DFT results

Crystal & Symmetry & Case & Method & Remark & Result & experiment \\
\hline
tetragonal Hf2 Li2 O5 & P4/mmm & - & GGA-PBE & doubtful & hole mass (harmonic mean over directions) 1.727 m_e & - \\
tetragonal Li3 S2 Se1 & P4/mmm & at 5 gigapascals & GGA-PBE & - & lattice constant a 2.870 Å; lattice constant c 10.61 Å; density 3.115 g/cm³; mean distance to the nearest neighbour 2.627 Å; shortest distance from Se to its first shell of neighbours 2.870 Å; longest distance from Se to its first shell of neighbours 2.872 Å & - \\
Mo1 O6 W1 & - & two-dimensional structure & r2SCAN meta-GGA & - & lattice constant a 3.707 Å; lattice constant b 3.822 Å; mean distance to the nearest neighbour 1.776 Å; height between the outermost atoms 6.347 Å; shortest distance from Mo to its first shell of neighbours 1.669 Å; longest distance from Mo to its first shell of neighbours 2.091 Å & - \\
monoclinic In2 S2 Se1 & Cc & -3% equibiaxial strain in (001) & GGA-PBEsol & - & lattice constant a 11.19 Å; lattice constant b 6.491 Å; lattice constant c 7.132 Å; density 5.550 g/cm³; mean distance to the nearest neighbour 2.537 Å; shortest distance from S to its first shell of neighbours 2.510 Å & - \\
hexagonal cadmium telluride (CdTe) & P6422 & - & PBE+D3(BJ) & - & theoretical band gap 0.18 eV & CdTe (F-43m): band gap 1.44 eV (298 K) \\
rock-salt CaO & Fm-3m & - & GGA-PBE & without LO-TO splitting & highest zone-center phonon frequency 259 cm-1 & highest zone-centre phonon 295 cm⁻¹ (infrared dielectric response) \\
α-yttrium trialuminide & - & -3.6% equibiaxial strain in (0001) & r2SCAN meta-GGA & - & volume 18.6 Å³/atom & - \\
Fe2P-type Pt2Ge & P-62m & +0.75% uniaxial strain along [1-100] & PET-OMAD-S (machine-learned potential) & - & energy relative to the unstrained cell 0.276 meV/atom; uniaxial stress, positive in tension 0.693 GPa & - \\
monoclinic Al1 Ga1 In2 S6 & Cm & +3% equibiaxial strain in (010) & HSE06@PBE & - & theoretical band gap 1.85 eV & - \\
trigonal Hg1 Se1 Te2 Zn2 & P3m1 & +4.5% equibiaxial strain in (10-10) & GW (G0W0@PBEsol) & doubtful: the gap is so narrow that the bands may be crossed or inverted & theoretical band gap 0.10 eV & - \\
rhombohedral B2 Ba2 Hg1 O6 & R-3m & - & MACE-MPA-0 (machine-learned potential) & - & lowest optical phonon at the zone centre (negative if imaginary) 55.25 cm⁻¹ & - \\
cubic cesium hexafluorosilicate (Cs2SiF6) & Fm-3m & - & GGA-PBEsol & - & static dielectric constant 5.4 & - \\
cubic Cd1 Hg1 Mn2 & Fm-3m & uniaxial strain ∥ [111]: +2.4% & GGA-PBE & - & lattice constant a 6.622 Å; density 9.679 g/cm³; mean distance to the nearest neighbour 2.849 Å; shortest distance from Mn to its first shell of neighbours 2.848 Å; longest distance from Mn to its first shell of neighbours 2.923 Å; mean transverse strain -0.410 % & - \\
tetragonal iron(II) fluoride (FeF2) & P42/mnm & - & GGA-PBEsol & not the ground state; doubtful: differences from other cells or methods may come from unequal k-meshes, smearings or other settings & elastic constant C44 32.27 GPa; Poisson's ratio (Hill average) 0.357; longitudinal speed of sound in a polycrystal 6.010 km/s; transverse speed of sound in a polycrystal 2.837 km/s; elastic Debye temperature 418.3 K & Debye temperature 298 K \\
monoclinic C4 Hf3 N1 Zr2 & Cm & -2% equibiaxial strain in (100) & GGA-PBE & - & density of states within about 0.2 eV of the Fermi level 0.157 states/eV per atom & - \\
Hf2Ni2GeSi3 & Pm & -2% uniaxial strain along [100] & GGA-PBE & - & lattice constant a 5.417 Å; lattice constant b 3.729 Å; lattice constant c 6.465 Å; density 8.027 g/cm³; mean distance to the nearest neighbour 2.423 Å; shortest distance from Si to its first shell of neighbours 2.312 Å & - \\
tetragonal S5 Ta1 V1 & I4mm & at 2 gigapascals & GGA-PBEsol & - & volume 29.9 Å³/atom & - \\
orthorhombic Cr1 P2 V1 & Imm2 & - & rVV10 & - & theoretical band gap 0.00 eV & - \\
cubic In1 La2 O6 Sc1 & Fm-3m & - & rSCAN & doubtful: it includes the strain energy of another functional's geometry & formation energy -3.13 eV/atom & - \\
Pb3ZrTi2O9 & Pmm2 & +2% biaxial strain in the (001) plane & GGA-PBE & doubtful & mean electron effective mass 1.22 m_e & - \\
Zr3TiO8 & Pmm2 & - & GGA-PBEsol & doubtful: it includes the strain energy of another functional's geometry & formation energy -3.38 eV/atom & - \\
hexagonal Eu1 Li1 Pb1 & P63mc & - & PBE+U & - & formation energy -0.44 eV/atom & - \\
tetragonal B2 Cr1 Fe4 Si1 & I4/mcm & at 10 gigapascals & GGA-PBEsol & - & volume 9.2 Å³/atom & - \\
Mg4GeHfO8 & P3m1 & - & LAK & doubtful: it includes the strain energy of another functional's geometry & formation energy -2.85 eV/atom & - \\